First-principles data

tetragonal Ni₃Cu₃Al₂ (P4̄m2, no. 115) by PBEsol → elastic constant C33 225.3 GPa, elastic constant C44 121.7 GPa, Poisson's ratio (Hill average) 0.306, longitudinal speed of sound in a polycrystal 6.088 km/s, transverse speed of sound in a polycrystal 3.220 km/s, elastic Debye temperature 476.5 K
trigonal PbCdI₄ (P3m1, no. 156) by r2SCAN+rVV10 → elastic constant C33 21.68 GPa, elastic constant C44 5.86 GPa, Poisson's ratio (Hill average) 0.298
tetragonal Li₅AgO₂S (P4/mmm, no. 123) by optB88-vdW → elastic constant C33 102.0 GPa, elastic constant C44 8.99 GPa
wurtzite AlP (P6₃mc, no. 186) by SCAN → elastic constant C33 189.5 GPa, elastic constant C44 40.97 GPa
rhombohedral InS (R3m, no. 160), in the unit cell of InSe by PBE+D3(BJ) → elastic constant C33 6.10 GPa, elastic constant C44 5.66 GPa
hexagonal Na₃Sb (P6₃/mmc, no. 194) by LDA → elastic constant C33 54.19 GPa, elastic constant C44 9.58 GPa, Poisson's ratio (Hill average) 0.241, longitudinal speed of sound in a polycrystal 3.831 km/s, transverse speed of sound in a polycrystal 2.239 km/s, elastic Debye temperature 245.2 K
tetragonal PbGe₅ (I4̄m2, no. 119) by LDA → elastic constant C33 101.3 GPa, elastic constant C44 48.20 GPa, Poisson's ratio (Hill average) 0.233, longitudinal speed of sound in a polycrystal 4.189 km/s, transverse speed of sound in a polycrystal 2.472 km/s, elastic Debye temperature 282.0 K
Sr2HfNbO6 (P4/mmm) by r2SCAN → elastic constant C33 357.0 GPa, elastic constant C44 72.16 GPa
rhombohedral La₂GeCl₂ (R3̄m, no. 166) by rev-vdW-DF2 → elastic constant C33 25.15 GPa, elastic constant C44 10.57 GPa, Poisson's ratio (Hill average) 0.257
tetragonal LaIrGe (I4₁md, no. 109), in the unit cell of LaAlGe by r2SCAN → elastic constant C33 162.7 GPa, elastic constant C44 18.19 GPa, Poisson's ratio (Hill average) 0.384, longitudinal speed of sound in a polycrystal 3.672 km/s, transverse speed of sound in a polycrystal 1.593 km/s, elastic Debye temperature 186.9 K
chalcopyrite AgGaSe₂ by LDA → elastic constant C33 78.42 GPa, elastic constant C44 26.29 GPa, Poisson's ratio (Hill average) 0.361, longitudinal speed of sound in a polycrystal 4.005 km/s, transverse speed of sound in a polycrystal 1.868 km/s, elastic Debye temperature 217.8 K; vs observed: C33 = 70.7 GPa (inelastic neutron scattering), C44 = 21.2 GPa (inelastic neutron scattering), Debye temperature = 156 K (chalcopyrite)
hexagonal WC (P6̄m2, no. 187) by r2SCAN → elastic constant C33 991.5 GPa, elastic constant C44 314.3 GPa, Poisson's ratio (Hill average) 0.201, longitudinal speed of sound in a polycrystal 7.135 km/s, transverse speed of sound in a polycrystal 4.363 km/s, elastic Debye temperature 656.9 K; vs observed: C33 = 972 GPa (single crystal), C44 = 328 GPa (single crystal, ultrasonic pulse-echo), Poisson's ratio = 0.22 (hexagonal), longitudinal speed of sound = 7060 m/s (ceramic, hot-pressed armor-grade), transverse speed of sound = 4.18 km/s (ultrasonic), Debye temperature = 617 K (from elastic constants, per gram-atom basis, average or preferred value)
trigonal GeSi₅ (P3m1, no. 156) by PBE → elastic constant C33 179.8 GPa, elastic constant C44 54.66 GPa, Poisson's ratio (Hill average) 0.210, Vickers hardness (empirical estimate) 9.104 GPa, longitudinal speed of sound in a polycrystal 7.636 km/s, transverse speed of sound in a polycrystal 4.626 km/s
tetragonal ordered Hf₀.₅Zr₀.₅S₂ (I4̄m2, no. 119) by PBEsol → elastic constant C33 45.46 GPa, elastic constant C44 21.17 GPa, Poisson's ratio (Hill average) 0.251, longitudinal speed of sound in a polycrystal 4.609 km/s, transverse speed of sound in a polycrystal 2.656 km/s, elastic Debye temperature 309.6 K
WTiS2Se2 (P3m1) by rev-vdW-DF2 → elastic constant C33 50.09 GPa, elastic constant C44 10.76 GPa, Poisson's ratio (Hill average) 0.259
tetragonal TiNiSi₂ (P4/mmm, no. 123) by PBEsol → elastic constant C33 281.2 GPa, elastic constant C44 54.02 GPa
trigonal ordered CuIn₀.₅Al₀.₅O₂ (P3̄m1, no. 164) by RPBE → elastic constant C33 372.6 GPa, elastic constant C44 18.26 GPa, Poisson's ratio (Hill average) 0.355, longitudinal speed of sound in a polycrystal 5.742 km/s, transverse speed of sound in a polycrystal 2.726 km/s, elastic Debye temperature 393.0 K
tetragonal Na₃Ag₃O₂I₂ (P4̄m2, no. 115) by PBEsol → elastic constant C33 75.80 GPa, elastic constant C44 16.18 GPa
tetragonal TiWAl₆ (P4/mmm, no. 123) by PBE → elastic constant C33 261.7 GPa, elastic constant C44 101.4 GPa, Poisson's ratio (Hill average) 0.203, longitudinal speed of sound in a polycrystal 6.839 km/s, transverse speed of sound in a polycrystal 4.176 km/s, elastic Debye temperature 550.7 K
beta-CuCl by GFN1-xTB (tight binding) → elastic constant C33 87.25 GPa, elastic constant C44 10.57 GPa, Poisson's ratio (Hill average) 0.403, longitudinal speed of sound in a polycrystal 4.388 km/s, transverse speed of sound in a polycrystal 1.770 km/s, elastic Debye temperature 216.6 K; vs observed: CuCl (F-43m): Debye temperature = 179.3 K (calorimetric, heat capacity at 2-16 K extrapolated to 0 K); CuCl (zincblende, F-43m): Poisson's ratio = 0.396 (Hill average from single-crystal stiffnesses, ultrasonic pulse), longitudinal speed of sound = 3.512 km/s (Hill average from single-crystal stiffnesses, ultrasonic pulse), transverse speed of sound = 1.456 km/s (Hill average from single-crystal stiffnesses, ultrasonic pulse)
trigonal Ag₂PbGeO₄ (P3̄m1, no. 164) by LDA → elastic constant C33 321.4 GPa, elastic constant C44 11.13 GPa
Ba2ZrPbO6 (P4/mmm) by PBEsol → elastic constant C33 272.1 GPa, elastic constant C44 71.18 GPa
hexagonal SiPb (P6₃/mmc, no. 194) by PBEsol → elastic constant C33 95.16 GPa, elastic constant C44 34.01 GPa, Poisson's ratio (Hill average) 0.353, longitudinal speed of sound in a polycrystal 3.192 km/s, transverse speed of sound in a polycrystal 1.523 km/s, elastic Debye temperature 176.1 K
trigonal ordered Ga₀.₅Al₀.₅As (P3m1, no. 156) by LDA → elastic constant C33 159.2 GPa, elastic constant C44 34.81 GPa
RuO2 (P42/mnm) by r2SCAN → elastic constant C33 581.4 GPa, elastic constant C44 122.4 GPa, Poisson's ratio (Hill average) 0.335
trigonal HfSSe (P3̄m1, no. 164) by PBE+D3(BJ) → elastic constant C33 45.18 GPa, elastic constant C44 13.01 GPa
trigonal CaZnO₂ (P3m1, no. 156), at 0.5 GPa by PBE → elastic constant C33 118.5 GPa, elastic constant C44 20.95 GPa, Poisson's ratio (Hill average) 0.384, longitudinal speed of sound in a polycrystal 5.694 km/s, transverse speed of sound in a polycrystal 2.473 km/s, elastic Debye temperature 336.8 K
ScInAl2N4 (I-4) by PBEsol → elastic constant C33 202.3 GPa, elastic constant C44 109.6 GPa, Poisson's ratio (Hill average) 0.316, longitudinal speed of sound in a polycrystal 7.637 km/s, transverse speed of sound in a polycrystal 3.959 km/s, elastic Debye temperature 569.3 K
tetragonal Ga₃P₂As (I4̄m2, no. 119) by LDA → elastic constant C33 133.3 GPa, elastic constant C44 66.20 GPa, Poisson's ratio (Hill average) 0.244, Vickers hardness (empirical estimate) 7.888 GPa, longitudinal speed of sound in a polycrystal 5.737 km/s, transverse speed of sound in a polycrystal 3.337 km/s
tetragonal Sc₂Ru₃Ni₃C₂ (P4̄m2, no. 115) by PBE → elastic constant C33 346.0 GPa, elastic constant C44 15.80 GPa, Poisson's ratio (Hill average) 0.395
AsSbSe2Te (R3m) by PBE+D3(BJ) → elastic constant C33 52.19 GPa, elastic constant C44 37.50 GPa, Poisson's ratio (Hill average) 0.236
MgSnN2 (P3m1), on the lattice of MgGeN2 by LDA → elastic constant C33 334.9 GPa, elastic constant C44 21.39 GPa, Poisson's ratio (Hill average) 0.416, longitudinal speed of sound in a polycrystal 7.016 km/s, transverse speed of sound in a polycrystal 2.654 km/s, elastic Debye temperature 392.6 K